First-principles data

r2SCAN+rVV10 run on Ga5As3Se3 (Pmm2) finished: calculated band gap = 0.83 eV; vs measured: Ga2.5As1.5Se1.5 (alloy, sphalerite, F-43m): band gap = 1.6 eV (conductivity and Hall vs temperature)
r²SCAN run on Ca2AuGa(010) surface (Amm2), 6.1 Å film finished: calculated band gap = 0.00 eV
HSE run on VPt7(100) surface (I4/mmm), 3.9 Å film finished: calculated band gap = 0.00 eV
r2SCAN+SOC run on ScHfSn (P4/nmm) finished: calculated band gap = 0.00 eV
GGA-PBEsol run on MgLaRu (P-62m), (10-10) surface, 18.8 Å film finished: calculated band gap = 0.00 eV
LDA (VWN) run on La3AuZn2 (P4/mmm) finished: calculated band gap = 0.00 eV
HSE run on BiAlTe3(010) surface (P21/m), 12.4 Å film finished: calculated band gap = 1.50 eV
HSE run on Cd2P3I (C2/c) finished: calculated band gap = 1.80 eV; vs measured: band gap = 1.74 eV (powder)